Computed values

formula, symmetry, system, method, remark, result, experiment
InPd2Zn, "P4/mmm, no. 123", -, vdW-DF-cx, -, N(E) within ~0.2 eV of E_F 0.405 states/eV per atom; average electron speed at the Fermi level 7.224 10⁵ m/s; Hill shear modulus 32.72 GPa; Hill-averaged Young's modulus 91.20 GPa; energy per atom referenced to the Fm-3m structure 7.55 meV per atom; VRH Poisson's ratio 0.393, -
RbVS2O8, C2/m, on the lattice of KVS2O8, DFT-r2SCAN, -, magnetic moment per atom 0.2 μ_B/atom, -
AlO, Imm2, -3% biaxial strain in the (010) plane, DFT-r2SCAN, doubtful, electron effective mass m* 0.63 m_0, -
MgAl2O4, R3m, -1.2% uniaxial strain along [11-20], HSEsol, -, calculated band gap 6.7 eV, -
AlV3, "P4/mmm, no. 123", -, SOGGA, -, N(E) within ~0.2 eV of E_F 0.881 states/eV per atom; average electron speed at the Fermi level 2.220 10⁵ m/s; energy per atom referenced to the P63/mmc structure -69.42 meV per atom, -
perovskite potassium trifluoronickelate, -, -0.75% equibiaxial strain in (001), DFT-r2SCAN, doubtful, electron effective mass m* 2.39 m_0, -
Fe2Si, P-3m1, -, LDA+SOC, -, N(E) within ~0.2 eV of E_F 0.693 states/eV per atom; maximum local spin moment 2.390 Bohr magnetons; largest absolute orbital contribution to an atom's magnetic moment 0.049 Bohr magnetons, -
SrVF6, R-3m, -, ωB97X, -, atomic volume 13 A^3/atom, -
Au5SrZn, "I-4m2, no. 119", -, DFT-PBEsol, -, atomic volume 19 A^3/atom, -
HfTa2Zn3, P4/mmm, -, PET-OMat-S (machine-learned potential), -, formation energy from the elements 0.0 eV atom⁻¹, -
AuPbZr, "Pnma, no. 62", -, DFT-PBEsol, -, atomic volume 21 A^3/atom, -
Pd3Sn, "Fm-3m, no. 225", -, r²SCAN-L, -, N(E) within ~0.2 eV of E_F 0.427 states/eV per atom; average electron speed at the Fermi level 8.245 10⁵ m/s, -
Ge4IrPd2, "P-1, no. 2", uniaxial strain ε = -2% along [001], DFT-r2SCAN, -, calculated band gap 0.0 eV, -
sodium octafluorotantalate, "C2/c, no. 15", at 6 gigapascals, PET-OMat-S+D3(BJ) (machine-learned potential), -, atomic volume 11 A^3/atom, Na3TaF8 (C2/c) at ambient pressure: volume 12.42 Å³/atom (diffraction)
As7Ga8Sb, "I-42m, no. 121", same cell size and shape as In8As7Sb, DFT-r2SCAN, -, mean nearest-neighbour (NN) spacing 2.658 angstrom; mean Ga-site bond distance (CN = 4) 2.671 angstrom, -
4H-germanium carbide, "P6_3mc, no. 186", uniaxial strain ε = -4.5% along [0001], evGW@r²SCAN, -, calculated band gap 2.6 eV, -
Au8InZn2, "C2/m, no. 12", -, MACE-MPA-0 (machine-learned potential), -, Hill shear modulus 15.87 GPa; Hill-averaged Young's modulus 45.41 GPa; VRH Poisson's ratio 0.430; polycrystalline longitudinal sound velocity 2.906 km/s; transverse sound velocity v_t of the polycrystalline aggregate 1.016 km/s; Debye temperature from elastic wave velocities 131.5 K, -
CuNi3S4, "P-43m, no. 215", -, DFT-PBEsol, without LO-TO splitting, highest Γ-point phonon frequency 324 cm-1, -
neon, "Fm-3m, no. 225", -, PET-OMat-S+D3(BJ) (machine-learned potential), -, atomic volume 22 A^3/atom, -
Ga5AlP4As2, Cm, -, DFT (LDA), doubtful, electron effective mass m* 0.14 m_0, -
MnPtAl, P63/mmc, -, DFT-HSE06, -, N(E) within ~0.2 eV of E_F 0.247 states/eV per atom; spin polarization ratio near the Fermi energy -2.26 %; maximum local spin moment 4.137 Bohr magnetons, -
MoRu3Si2, "P4/mmm, no. 123", -, SevenNet-l3i5 (machine-learned potential), -, formation energy from the elements -0.4 eV atom⁻¹, -
vacancy-ordered double perovskite Br6Rb2Se, -, at 2 gigapascals, DFT-PBEsol, -, electron effective mass m* 0.26 m_0, -
C20H12F2N4O4, "C2/c, no. 15", -, HSE06+D3(BJ), doubtful, electron effective mass m* 7.93 m_0, -